At the r2SCAN+D3(BJ) level, the GaIn₄P₄As (100) surface (Imm2) (4.1 Å thick film) shows an E_vac − E_CBM of 3.82 eV. According to HSE06, Ti₃Te₄ (C2/m) has a calculated electronic band gap of 0.00 eV. According to TASK, the TaMg₂N₃ (100) surface (Cmc2₁) (5.1 Å thick film) has an ionization potential (IP) of 4.39 eV. According to r²SCAN, Mg2Al3GaS4Se4 (P1) has an alloy formation enthalpy from the P1 parent compounds MgGa₂S₂Se₂ and MgAl₂S₂Se₂ of 0.704 meV atom⁻¹. At the HSE06 level, the FeHf₄ (100) surface (I4/m) (7.7 Å thick film) shows a calculated electronic band gap of 0.00 eV. At the HSE06 level, Al₆Cu₇ (R-3m) (remark: doubtful: it includes the strain energy of another functional's geometry) shows a formation enthalpy of -0.14 eV/atom. At the MS-B86bl level, PtTi₂Zr₃ (Cmmm) (remark: doubtful: it includes the strain energy of another functional's geometry) shows a formation enthalpy of -0.34 eV/atom. According to HSE06, Ba2PbZr3O9 (C2) has an average nearest-neighbor distance around Pb (CN = 5) of 2.595 angstrom and an average nearest-neighbor distance around Ba (CN = 5) of 2.886 angstrom. According to PBEsol, Co2Ni3 (I4/mmm) (remark: doubtful: it relaxed to a cell whose proportions differ from the given one's by over 8%) has a C13 of 178.5 GPa, a C33 of 347.3 GPa, a C44 of 164.9 GPa, a maximum site-projected spin moment of 1.704 Bohr magnetons, a VRH Poisson's ratio of 0.279 and a longitudinal sound velocity vl (polycrystalline) of 6.522 km s⁻¹. At the SevenNet-0 (machine-learned potential) level, Sc₂Ge₂O₇ (scandium pyrogermanate) (P2₁/c) shows a volume per atom of 12.7 Å³ per atom. According to HSE06, InRu₃Sc₂ (Cmmm) has a density of electronic states g(E) within roughly 0.4 eV on either side of the Fermi level of 0.584 states/eV per atom. At the r2SCAN+rVV10 level, the point defect Ta_Cr× in CrMoTa₄ (P4/mmm) (24-atom supercell) shows a density of electronic states g(E) within roughly 0.4 eV on either side of the Fermi level of 0.983 states/eV per atom. At the HSE06 level, Sn₄W₈TeS₁₅Se₈ (P1) shows a calculated largest eigenvalue gap in the neighborhood of the Fermi level of 0.780 eV and a calculated E_gap (HOMO-LUMO) of 0.780 eV. At the PBEsol level, Ga₂AuPdCa (P4/nmm) shows a lowest optical phonon frequency at Γ (imaginary shown as negative) of 47.99 1/cm. At the PBEsol level, Fe₂MnScC (P4/mmm) shows a calculated electronic band gap of 0.00 eV. According to HSE06, A15 AuNb₃ has a density of electronic states g(E) within roughly 0.4 eV on either side of the Fermi level of 1.043 states/eV per atom. According to optPBE-vdW, Ag₃AsS₄ (silver thioarsenate) (I-42m) has a calculated electronic band gap of 0.50 eV. According to SOGGA11, the point defect V_Mg× in ordered CaMg₀.₅Zn₁.₅ (P6₃/mmc) (36-atom supercell) has a density of electronic states g(E) within roughly 0.4 eV on either side of the Fermi level of 0.559 states/eV per atom. At the r²SCAN level, a neutral Ga vacancy (site 2 of 2) in LiAgGa2Se4 (I-4) (32-atom cell) shows a calculated largest eigenvalue gap in the neighborhood of the Fermi level of 1.806 eV and a calculated E_gap (HOMO-LUMO) of 0.000 eV. In experiments on undoped Li0.5Ag0.5GaSe2 (alloy, I-42d), the band gap is 2.2 eV. At the PET-OMat-S (machine-learned potential) level, the (100) surface of NpAsS (P4/nmm) (9.5 Å film) shows a surface energy of 1.04 J m-2. At the HSE06 level, the (11-20) surface of GeHfO3 (R3m) (11.5 Å film) shows an ionization potential (IP) of 6.22 eV. At the PBEsol level, Pd2Si (Fm-3m) shows a density of electronic states g(E) within roughly 0.4 eV on either side of the Fermi level of 0.475 states/eV per atom. According to LDA, Ti₄N₃ (Cmmm) has a density of electronic states g(E) within roughly 0.4 eV on either side of the Fermi level of 0.494 states/eV per atom. According to PBEsol, the PtU (11-20) surface (R-3m) (7.1 Å thick film) has a surface energy of 1.89 J m-2. At the PBEsol level, the point defect Ca_Ba (site 2 of 2) in BiSc₂Ba₃O₉ (P-3m1) (1 out of 6) shows a substitution energy E_sub of 0.45 eV. According to PBEsol, Zn₂Cd₈S₂Te₅Se₃ (C2) has a volume per atom of 29.1 Å³ per atom. At the PET-OMAD-S (machine-learned potential) level, V₂Ti₃C₅ (C2/m) shows a bulk modulus K of 243 GPa. At the HSE12 level, the AuPd₈Fe₂ (001) surface (C2/m) (11.8 Å thick film) shows a work function of 4.58 eV. According to r²SCAN, the point defect Seᵢ× in AgYSrSe₃ (C2/m) (36-atom supercell) has a calculated largest eigenvalue gap in the neighborhood of the Fermi level of 1.034 eV and a calculated E_gap (HOMO-LUMO) of 1.034 eV. According to r²SCAN, the VNbSi (001) surface (Pnma) (15.7 Å thick film) has a surface energy of 2.93 J m-2. According to MACE-MPA-0 (machine-learned potential), the point defect Au_Sn× (next to 4 Au and 8 Pd) in Sn₃Au₆Pd₇ (P4/mmm) (32-site supercell, all Δμ = 0 relative to the elemental phases) has an E_form of 1.00 eV. At the PET-OMAD-S (machine-learned potential) level, the TcCs₂F₆ (11-20) surface (P-3m1) (6.2 Å thick film) shows a surface energy of 0.26 J m-2.